Calculated properties

Compound  Space group  System  Functional  Remark  Ionization energy [eV]  experiment
barium tellurate  P2_1/c  (0 0 1) surface plane, 13.5 Å thin film  HSE06  -  6.36  -
KMnF3  -  (100) film, about 9 Å thick, with H for the outermost F  HSE06  -  5.08  -
Ga2TeS  P63mc  sheet, 1 layer  HSE06+D3(BJ)  doubtful  5.27  -
RaCd2P2  I4/mmm  (1 0 1) surface plane, 12.2 Å thin film  mTASK  -  4.30  -
CaAg2GeS4  I222  (1 0 0) surface plane, 16.9 Å thin film  BEEF-vdW  -  5.50  -
Sr2ZrTiO6  I4/m  (1 0 0) surface plane, 5.6 Å thin film  HSE06  -  6.42  -
ScAgTe2  P-42_1m  (0 0 1) surface plane, 9.1 Å thin film  r²SCAN  -  5.54  -
CoAs2O6  P-31m  (10-11) surface, 6.1 Å film  EV93  not the ground state  6.00  -
Zn2Cr3O8  C2/m  (100) surface, 9.5 Å film  rMS-RPBEl  -  5.52  -
In2S2Se  -  free-standing 2D crystal  BEEF-vdW  -  6.85  -
MgZn4Se5  I-4  (1 0 0) surface plane, 18.0 Å thin film  GGA-PBEsol  -  5.77  -
double perovskite strontium cobalt tungstate  I4/m  (1 0 0) surface plane, 5.5 Å thin film  GGA-PBEsol  not the ground state  4.54  -
BiGaO3  Pcca  (001) surface, 9.9 Å film  r²SCAN  -  4.61  -
AgBr3  R-3m  (11-20) surface plane, 6.3 Å thin film  SCAN  -  6.54  -
SrTiO3  R-3  (11-20) surface, 8.0 Å film  GGA-PBEsol  -  5.91  SrTiO3 (cubic perovskite, Pm-3m): ionisation energy = 7.5 eV ((001) face, photoelectron spectroscopy)
YCuO3  Pnma  (1 0 0) surface plane, 9.3 Å thin film  HSE12  -  7.09  -